Calculations on Sn2Ge2SeTe3 (Pm) with PBE+D2 yield a calculated smallest valence-to-conduction band gap at the same k-point of 0.377 eV.
With GGA-PBEsol, we obtain for K2La2SiC3O12 (Pm) a V/N of 13.9 A^3/atom.
With bond-order (force field), we obtain for zinc blende cadmium selenide (uniaxially strained by +3% along [001]) a V/N of 27.8 A^3/atom. In experiments on unstrained CdSe (P63mc), the volume is 28.05 Å³/atom (diffraction).
Calculations on BaZrTe3 (Pnma, orthorhombic) with PET-OMAD-S (machine-learned potential) yield a Voigt–Reuss–Hill shear modulus of 20.27 GPa, an E_VRH of 51.46 GPa, a Poisson's ratio νH in the Hill approximation of 0.269, a vL (polycrystal) of 3.188 km/s, a transverse acoustic velocity vT in polycrystalline form of 1.792 km/s and an elastic-constant Debye temperature TD of 186.7 K.
With r²SCAN, we obtain for TlNbC2 (P63mc) a calculated electronic band gap of 0.43 eV.
With GGA-PBE, we obtain for Sb2Ga2PAs3 (Cm, monoclinic) (remark: doubtful) a density of states within about 0.2 eV of the Fermi energy of 0.095 states/eV per atom.
With GGA-PBEsol, we obtain for NaLiFe2F6 (Amm2) (+0.5% uniaxial strain along [100]) a lattice constant a of 7.437 angstrom, a unit cell dimension b of 2.826 angstrom, a c of 10.16 angstrom, a density ρ of 3.973 g/cc, an average nearest-neighbor distance of 2.073 angstrom and a minimum first-shell coordination distance d_min of F of 2.028 angstrom.
Calculations on hafnium silicate (Cmmm, orthorhombic) with GGA-PBE yield a total (electronic + ionic) dielectric constant of 24.9. Measurements on HfSiO4 (amorphous) find a static permittivity of 15.
Calculations on Sn2HfTiO6 (Amm2, orthorhombic) with GGA-PBEsol yield a formation energy from the elements of -2.50 eV/atom.
Calculations on In2PAs (P-4m2, tetragonal) with r²SCAN yield a V/N of 27.1 A^3/atom.
Calculations on LiPC2O6 (R32, rhombohedral) with PET-OMat-S (machine-learned potential) yield a V/N of 10.3 A^3/atom.
Calculations on W4S5Se3 (Pm, monoclinic) (ordered Pm structure with 55% unlike-atom pairs) with GFN1-xTB (tight binding) yield an energy difference ΔE with respect to the Pm arrangement having 35% dissimilar-atom pairs of -3.162 meV/atom.